1. Sr₂HfNbSe₆ [P4/mmm]: MACE-MPA-0 (machine-learned potential) formation energy -1.24 eV per atom
2. TiCu₂Ga [Fm3̄m]: r2SCAN meta-GGA crystallographic density D_x 7.648 g/cm3, average nearest-neighbor distance 2.584 Å, unit cell dimension a 5.967 Å, average Cu-site bond length (8 nearest neighbors) 2.584 Å
3. Cs2KSnOF5 [I4mm], -0.8% uniaxial strain along [110]: r2SCAN meta-GGA volume per atom 19.5 Å^3/atom
4. zinc-blende CdSe [F-43m]: DFT-LDA elastic tensor component C44 23.70 GPa, Poisson's ratio (Voigt–Reuss–Hill average) 0.376, longitudinal sound speed in the polycrystalline material 3.714 km/s, S-wave velocity of the polycrystalline material 1.657 km/s, θ_D from the mean sound velocity 185.4 K [observed: CdSe (P63mc): Poisson's ratio 0.37, longitudinal speed of sound 3.86 km/s (single crystal, 300 K, piezoelectrically active mode), transverse speed of sound 1.54 km/s (single crystal, 300 K, piezoelectrically active shear mode), Debye temperature 180 K]
5. 36H-SiC [P3m1], -1.5% biaxial strain in the (0001) plane: DFT (PBEsol) electron band mass 0.52 m_e [observed: unstrained SiC (phase not stated): electron mass 0.6 m_e (mean value)]
6. TlNiScF₆ [P312]: DFT (PBEsol) elastic tensor component C44 12.05 GPa, largest local spin magnetic moment μ_spin 1.687 μ_B, Poisson's ratio (Voigt–Reuss–Hill average) 0.346, longitudinal sound speed in the polycrystalline material 3.468 km/s, S-wave velocity of the polycrystalline material 1.684 km/s, θ_D from the mean sound velocity 220.8 K
7. ordered Cd₀.₅Zn₀.₅Se₀.₈₇₅Te₀.₁₂₅ [Pmm2], shear strain of +1.5% between the [001] and [100] directions: r2SCAN meta-GGA electron band mass 0.11 m_e
8. La₂Ni₃ZnSb₄ [P4̄m2], uniaxial strain ∥ [110]: -1%: PET-OMat-S (machine-learned potential) ΔE vs. the undeformed cell 0.496 meV atom⁻¹, tension-positive uniaxial stress -0.757 GPa
9. ordered Hf₀.₅Ti₀.₅Pd₂ [Pmma]: DFT (PBEsol) formation energy -0.73 eV per atom
10. KSmS2 [R-3m]: MACE-MPA-0 (machine-learned potential) volume per atom 27.5 Å^3/atom [observed: volume 26.78 Å³/atom (293 K, diffraction)]
11. Ni₅LiP [P4/mmm], uniaxial strain ∥ [110]: +3%: DFT (PBEsol) total magnetic moment per atom 0.06 μB/atom
12. alpha-titanium [P6₃/mmc], biaxial ε_∥ = -0.5%, (112̄0) plane: r²SCAN-L density of states within about 0.2 eV of the Fermi energy 1.045 states/eV per atom, average electron speed at the Fermi level 2.719 10⁵ m/s, ΔE vs. the undeformed cell 0.805 meV atom⁻¹, direction-averaged in-plane stress σ_ip (positive for tension) -0.973 GPa
13. Sn₂Zn₃Se₂Te₃ [Imm2]: r2SCAN meta-GGA formation energy -0.28 eV per atom
14. V₅Pb [Cmmm]: DFT (PBEsol) lowest zone-center optical phonon frequency (negative if imaginary) 110.3 cm⁻¹
15. Ba₂Ca₂AsBiS [I4mm]: rSCAN (remark: doubtful: it includes the strain energy of another functional's geometry) formation energy -1.53 eV per atom
16. HfWO₄ [C2/m]: PET-OMat-S (machine-learned potential) bulk modulus K 163 GPa
17. ordered Si₀.₅Sn₀.₅ [Fm3̄m]: DFT (PBEsol) density of states within about 0.2 eV of the Fermi energy 0.523 states/eV per atom, average electron speed at the Fermi level 12.91 10⁵ m/s, total-energy difference E − E_P3m1 129.0 meV atom⁻¹
18. ordered Sn₀.₅Ge₀.₀₆₂₅Si₀.₄₃₇₅ [P4̄]: r2SCAN meta-GGA (remark: doubtful: the gap is so narrow that the bands may be inverted) electron band mass 0.28 m_e
19. In₆As₅Sb [P3m1]: GFN1-xTB (tight binding) (remark: without LO-TO splitting) highest-frequency Γ mode without LO–TO splitting 238 cm⁻¹
20. PtNi₂In [I4̄m2]: DFT (PBEsol) volume per atom 13.8 Å^3/atom
21. TiNbTe [P4/nmm]: HSE06+D3(BJ) (remark: doubtful: it includes the strain energy of another functional's geometry) formation energy -0.52 eV per atom
22. FeIn4 [Im-3m]: DFT (PBEsol) spin polarization near E_F 46.94 %, largest local spin magnetic moment μ_spin 1.786 μ_B
23. RuFeCoGa [F4̄3m]: PBEsol+DMFT calculated band gap 0.00 eV
24. C₂₂H₂₄S₂ [P1̄], pressure: 1 GPa: rVV10 (remark: doubtful) hole effective mass (harmonic mean over directions) 2.259 m_e
25. Ba₃Mg₄Zn₂Sb₆ [P31m], uniaxial strain ∥ [112̄0]: -1.6%: DFT (PBEsol) electron band mass 0.30 m_e
26. MnFe₂Ni₈ [C2/m], uniaxial strain ∥ [100]: +1.2%: PET-OMat-S (machine-learned potential) ΔE vs. the undeformed cell 0.975 meV atom⁻¹, tension-positive uniaxial stress 2.304 GPa
27. FeCo₂Rh [I4/mmm]: BLYP (remark: doubtful: it includes the strain energy of another functional's geometry) total-energy difference E − E_I4̄m2 2.03 meV atom⁻¹
28. Cd4ZnO5 [R3m], at 8 GPa: AK13 calculated minimum direct energy gap 0.843 eV [observed: Cd0.8Zn0.2O (alloy, Fm-3m): optical gap 2.52 eV (film, Optical gap)]
29. Ba₂Li₆In [P3̄m1], uniaxial strain ∥ [0001]: -3%: DFT (PBEsol) (remark: doubtful: the k-mesh, or the interpolation on it, may be too coarse) density of states within about 0.2 eV of the Fermi energy 0.671 states/eV per atom, ΔE vs. the undeformed cell 0.761 meV atom⁻¹, tension-positive uniaxial stress -0.181 GPa
30. NaBaZnBi [F4̄3m]: MACE-MPA-0 (machine-learned potential) lowest zone-center optical phonon frequency (negative if imaginary) 62.36 cm⁻¹
31. ordered Hf₀.₇₅Ti₀.₂₅O₂ [Pmmm], pressure: 3 GPa: rev-vdW-DF2 volume per atom 10.2 Å^3/atom
32. ordered MgAs₀.₅Sb₁.₅ [Cmc2₁]: HSE06 hybrid DFT calculated band gap 0.40 eV